First-principles data

Formula & Space group & System & Functional & Remark & Result & observed \\
\hline
ZnCd4S5 & I-4 & - & HSE06 hybrid DFT & - & calculated band gap 2.3 eV & - \\
Rh4Zr3Si4 & Immm & (121) facet & r2SCAN meta-GGA & - & energy of adsorption of H2O (r²SCAN meta-GGA) -1.03 eV; energy of adsorption of NH3 (r²SCAN meta-GGA) -1.24 eV; E_ads(H2O) − E_ads(NH3) (r2SCAN) 0.211 eV & - \\
MnV2O4 & I41/amd & (110) surface & r2SCAN meta-GGA & - & ionisation energy 3.6 eV & - \\
ReTe2 & P-1 & H_i defect & the study of a defect (r2SCAN+rVV10, against HSE06's band edges) & - & defect formation energy E_f (EF at midgap, most favorable chemical potentials) 1.65 eV & - \\
CdZn4S5 & P3m1 & - & r2SCAN+rVV10 & - & bulk elastic modulus 76 GPa & - \\
rock-salt BiNd & - & - & r2SCAN+rVV10 & - & volume 34 A^3/atom & volume = 33.14 Å³/atom (diffraction) \\
Ti2W & P-3m1 & (01-11) surface & r2SCAN meta-GGA & - & E_vac − EF 4.5 eV & - \\
MoBe15S16 & I-42m & - & r2SCAN meta-GGA & - & volume 15 A^3/atom & - \\
CePbN & P4/nmm & - & r2SCAN meta-GGA & - & volume 23 A^3/atom & - \\
Sc6FeTe2 & P-62m & (21-30) surface & r2SCAN meta-GGA & - & γ_surf 0.9 J/m² & - \\
murdochite-type MnNi6O8 & Fm-3m & (100) facet & r2SCAN+U & - & γ_surf 1.2 J/m² & - \\
Cu2BaO2 & I41/amd & - & r2SCAN+U & - & magnetic moment per atom 0.0 μB per atom & - \\
Ba3O2Br & P-3m1 & (01-12) facet & r2SCAN meta-GGA & - & E_vac − EF 2.5 eV & - \\
InZn2SbO6 & R3 & - & the study of doping limits (r2SCAN, against HSE06's band edges) & - & upper limit of the Fermi level under n-type doping, measured down from the CBM -0.31 eV; EF − EV at the p-type doping limit 1.99 eV; lower of the n-type and p-type doping limits -0.31 eV & - \\
Th2Zn17-type Al2Fe15Sm2 & - & (10-10) facet & r2SCAN meta-GGA & - & γ_surf 1.9 J/m² & - \\
Cu3PdY2 & Pmc21 & spin-unpolarized & r2SCAN meta-GGA & - & formation enthalpy -0.4 eV/atom & - \\
Ca3Ga4O9 & Cmm2 & (131) surface & r2SCAN meta-GGA & may be polar & γ_surf 1.2 J/m² & - \\
MgAl10O16 & R3m & (10-14) surface & r2SCAN meta-GGA & may be polar & γ_surf 1.9 J/m² & - \\
Al3FeLu2 & R-3m & (12-32) facet & r2SCAN meta-GGA & - & E_vac − EF 3.7 eV & - \\
olivine-type Mg2SiSe4 & - & (100) facet & r2SCAN meta-GGA & - & γ_surf 0.3 J/m² & - \\
BaPbSi2O6 & P21 & - & HSE06 hybrid DFT & - & calculated lowest direct bandgap 4.88 eV & - \\
InRbO & C2/m & - & G0W0 from r2SCAN (with r2SCAN's spin-orbit coupling added) & - & calculated G0W0+SOC direct band gap 2.45 eV; calculated direct QP gap minus fundamental QP gap (G_0W_0, SOC included) 0.64 eV & - \\
Al16Ti16Hf15Sr & P-3m1 & - & r2SCAN meta-GGA & - & elastic shear modulus 75 GPa; Young's modulus 181 GPa & - \\
Al2Pd3 & I4/mmm & H_i defect & r2SCAN meta-GGA & - & interstitial hydrogen binding energy -0.41 eV; lattice volume expansion due to a single hydrogen interstitial 3.8 Å^3; change in the cell's net magnetic moment due to a single hydrogen interstitial 0.00 μB & - \\
LaSrCl5 & C2/c & (100) facet & r2SCAN meta-GGA & - & ionisation energy 7.4 eV & - \\
Al2MgO4 spinel & Fd-3m & - & a hybrid's calculation of manganese's light (HSE06 ΔSCF on r2SCAN+U's structure, scaled to measurement) & - & Mn²⁺ emission energy 2.385 eV & - \\
ZnGeO3 & C2/c & - & r2SCAN meta-GGA & - & formation enthalpy -1.7 eV/atom & - \\
BiZr3 & I-4 & (001) facet & r2SCAN meta-GGA & - & E_vac − EF 3.5 eV & - \\
YRh2Si2 & I4/mmm & - & r2SCAN meta-GGA & - & volume 16 A^3/atom & - \\
ZrZnN2 & Pna21 & - & r2SCAN meta-GGA & - & magnetic moment per atom 0.0 μB per atom & - \\
GeSb2Te4 & R3m & - & vdW-DF-cx & - & magnetic moment per atom 0.0 μB per atom & - \\
PbCaSe2 & P4/mmm & V_Pb^{0} defect & r2SCAN+rVV10 & - & total magnetic moment change ΔM upon vacancy formation 0.00 μB & - \\